Simulation summary

## bixbyite lutetia
BEEF-vdW results
unit cell dimension a: 10.500 Å
expt.: a = 10.391 Å

## MoPt2-type Pt2V
PBEsol results
unit cell dimension a: 2.710 Å
b: 3.779 Å
lattice parameter c: 8.305 Å
expt.: a = 2.73, b = 3.8, c = 8.323 Å (diffraction, on the paper's own axes)

## orthorhombic bismuth tantalate (Pnna)
LAK results
unit cell dimension a: 5.722 Å
b: 11.866 Å
lattice parameter c: 5.034 Å
expt.: a = 5.638, b = 11.773, c = 4.961 Å (diffraction, on the paper's own axes)

## 2MC-IO7Sb5
PBEsol results
remark: it relaxed far from the starting structure
unit cell dimension a: 6.728 Å
b: 12.604 Å
∠(a, c): 121.26 degrees

## PrNi5 (P6/mmm)
rev-vdW-DF2 results
unit cell dimension a: 4.951 Å
lattice parameter c: 3.945 Å
expt.: a = 4.971, c = 3.972 Å (diffraction)

## Na3AlF6 (P21/c)
r2SCAN results
unit cell dimension a: 5.342 Å
b: 5.575 Å
lattice parameter c: 9.336 Å
∠(a, c): 124.56 degrees
expt.: a = 5.392, b = 5.601, c = 7.756 Å (monoclinic alpha phase, powder, 5 K, P21/n setting, neutron diffraction, on the paper's own axes)

## CsCl-type PtSc
vdW-DF3-opt2 results
unit cell dimension a: 3.275 Å
expt.: a = 3.268 Å (diffraction)

## hcp erbium metal
AM05 results
unit cell dimension a: 3.526 Å
lattice parameter c: 5.477 Å
expt.: a = 3.559, c = 5.592 Å (hcp, 293 K)

## eta-AuSn4 (Ccce)
HSE06 results
unit cell dimension a: 6.599 Å
b: 11.798 Å
lattice parameter c: 6.534 Å
expt.: a = 6.547, b = 11.757, c = 6.496 Å (X-ray diffraction, on the paper's own axes)

## TeCl4 (C2/c)
r2SCAN+D3 results
unit cell dimension a: 16.868 Å
b: 10.472 Å
lattice parameter c: 15.071 Å
∠(a, c): 116.79 degrees

## defect chalcopyrite ZnGa2S4 (I-4)
revPBE+D3 results
unit cell dimension a: 5.228 Å
lattice parameter c: 10.298 Å
expt.: a = 5.274, c = 10.44 Å (defect chalcopyrite, 298 K, structure uncertain)

## orthorhombic CsLu7Se11 (Cmce)
rVV10 results
unit cell dimension a: 16.004 Å
b: 14.016 Å
lattice parameter c: 19.708 Å
expt.: a = 15.849, b = 13.858, c = 19.509 Å (293 K, diffraction, on the paper's own axes)

## orthorhombic holmium orthoferrite (Pnma)
r2SCAN+U results
unit cell dimension a: 5.586 Å
b: 7.601 Å
lattice parameter c: 5.250 Å
expt.: a = 5.591, b = 7.602, c = 5.278 Å (diffraction, on the paper's own axes)

## EuBiW2O9 (Pnma)
HSEsol results
unit cell dimension a: 32.171 Å
b: 5.616 Å
lattice parameter c: 3.941 Å
expt.: a = 32.295, b = 5.652, c = 3.985 Å (293 K, diffraction, on the paper's own axes)

## C15 ErPt2
RPBE results
unit cell dimension a: 7.712 Å
expt.: a = 7.575 Å (diffraction)

## MAX-phase chromium aluminum carbide
vdW-DF-cx results
unit cell dimension a: 2.823 Å
lattice parameter c: 12.632 Å
expt.: a = 2.86, c = 12.8 Å